rMS-RPBEl run on WC-type ZrS (space group P-6m2), +2% biaxial strain in the (10-10) plane finished: cell volume per atom = 18.3 A^3/atom; vs experiment: unstrained ZrS (P4/nmm): volume 19.88 Å³/atom (diffraction)
PBEsol run on Zn4PdSr (space group F-43m) finished: cell volume per atom = 16.6 A^3/atom
PBEsol run on ordered Zr0.5Ti0.5N (space group P-6) finished: cell volume per atom = 11.5 A^3/atom
r2SCAN run on Al4PNSb2 (space group P-4m2) finished: cell volume per atom = 21.0 A^3/atom
HISS run on Al4MgSr (space group P6/mmm), +2% axial strain in the [11-20] direction finished: cell volume per atom = 22.5 A^3/atom
r2SCAN+rVV10 run on ZrHfS3Te (space group P3m1) finished: cell volume per atom = 24.9 A^3/atom
r2SCAN+D4 run on SeOF2 (space group Pca21), at 2 GPa finished: cell volume per atom = 14.3 A^3/atom; vs experiment: SeOF2 (Pca21) at ambient pressure: volume 16.44 Å³/atom (diffraction)
r2SCAN run on Zn2Hg2BeSe5 (space group I-4m2), +1.2% axial strain in the [100] direction finished: cell volume per atom = 24.1 A^3/atom
HSE12s run on Au3Co (space group P4/mmm) (remark: not the ground state) finished: cell volume per atom = 16.7 A^3/atom
PET-OMAD-S (machine-learned potential) run on MgCd5S4TeSe (space group Pm) finished: cell volume per atom = 26.4 A^3/atom
vdW-DF2 run on In2Ga2AsSb3 (space group Pmm2) finished: cell volume per atom = 34.6 A^3/atom
PBEsol run on MgRb2I2Cl2 (space group I4/mmm) finished: cell volume per atom = 38.4 A^3/atom
SevenNet-l3i5 (machine-learned potential) run on Zr2VW (space group R-3m) finished: cell volume per atom = 19.2 A^3/atom
PET-OMAD-S (machine-learned potential) run on GaIn3NAs3 (space group Cm) finished: cell volume per atom = 23.2 A^3/atom
rev-vdW-DF2 run on SnInSb (space group P3m1) finished: cell volume per atom = 29.9 A^3/atom
PET-MAD-S 1.6 (machine-learned potential) run on InAlN2 (space group P3m1), -1% biaxial strain in the (11-20) plane finished: cell volume per atom = 12.7 A^3/atom
r2SCAN run on GaLiCs2F6 (space group Fm-3m) finished: cell volume per atom = 15.6 A^3/atom; vs experiment: GaLiCs2F6 (P-3m1): volume 17.20 Å³/atom (diffraction)
optB88-vdW run on ScNb2B4 (space group Immm) finished: cell volume per atom = 10.8 A^3/atom
WC run on In3BP2Sb2 (space group Cm) finished: cell volume per atom = 25.6 A^3/atom
optB86b-vdW run on AlZn2Nb (space group P4/mmm) finished: cell volume per atom = 15.1 A^3/atom
r2SCAN run on CdHg2ZnS3Se (space group Pm) finished: cell volume per atom = 24.9 A^3/atom
PET-MAD-S 1.6 (machine-learned potential) run on KAgSe (space group P63/mmc) finished: cell volume per atom = 27.5 A^3/atom; vs experiment: KAgSe (P4/nmm): volume 25.84 Å³/atom (diffraction)
rMS-RPBEl run on chalcopyrite SnMgP2 finished: cell volume per atom = 25.6 A^3/atom
PBEsol run on Mo2TaNbC4 (space group Pmm2) finished: cell volume per atom = 10.6 A^3/atom